Hf2Pd3Ag in P4mm was studied in MACE-MPA-0 (machine-learned potential), where its bulk modulus equals 153 GPa.
Within rVV10, TeAsBr in P63mc is found to have a bulk modulus of 31 GPa.
InAlBAs3 in Pmn2_1 was studied in PET-OMAD-S (machine-learned potential), where its bulk modulus equals 74 GPa.
Within Stillinger-Weber (force field), Cd2Hg2ZnS5 in I-4m2 is found to have a bulk modulus of 69 GPa.
Within PET-OMAD-S (machine-learned potential), PbZnSe2 in Pmn2_1 is found to have a bulk modulus of 27 GPa.
Within HISS, Cd2AsI in I-42d is found to have a bulk modulus of 33 GPa.
LiIrS2 in P-3m1 was studied in PET-MAD-S 1.6 (machine-learned potential), where its bulk modulus equals 79 GPa.
Measurements on InVO4 (Cmcm) find a bulk modulus of 69 GPa (powder, synchrotron X-ray diffraction in a diamond-anvil cell). Within r2SCAN, InVO4-III is found to have a bulk modulus of 88 GPa.
Within r2SCAN, LaY3P4 in Pm-3m is found to have a bulk modulus of 85 GPa.
Within HSE06, MgTaZn2 in Fm-3m is found to have a bulk modulus of 103 GPa.
Within r2SCAN+rVV10, TiSn3S8 in P2/m is found to have a bulk modulus of 36 GPa.
ordered Ti0.25Hf0.75B in Pmm2 was studied in HSE06, where its bulk modulus equals 208 GPa.
Ti2WC2Si in P3m1 was studied in PET-MAD-S 1.6 (machine-learned potential), where its bulk modulus equals 190 GPa.
Pb4CdS3Se2 in I4mm was studied in PBEsol, where its bulk modulus equals 56 GPa.
Within PET-OMat-S (machine-learned potential), Zn3S2Te in I-4m2 is found to have a bulk modulus of 57 GPa.
NbZrS3Te in P3m1 was studied in rVV10, where its bulk modulus equals 40 GPa.
Within r2SCAN, chalcopyrite CdSiAs2 in I-42d is found to have a bulk modulus of 69 GPa.
TaNb2AlB8 in P6/mmm was studied in PET-OMAD-S (machine-learned potential), where its bulk modulus equals 232 GPa.
CaLaPd2As2 in P-3m1 was studied in PBEsol, where its bulk modulus equals 86 GPa.
Within SevenNet-l3i5 (machine-learned potential), Ni6AgSb in P-6m2 is found to have a bulk modulus of 178 GPa.
Within PBEsol, Ti3Rh in Fm-3m (remark: not the ground state) is found to have a bulk modulus of 155 GPa.
Within SevenNet-0 (machine-learned potential), Y4InZn in P4/mmm is found to have a bulk modulus of 55 GPa.
AgAlTe2O8 in C2/m was studied in PBEsol, where its bulk modulus equals 35 GPa.
Within SevenNet-l3i5+D3(BJ) (machine-learned potential), HgGaAlTeS2Se in P1 is found to have a bulk modulus of 38 GPa.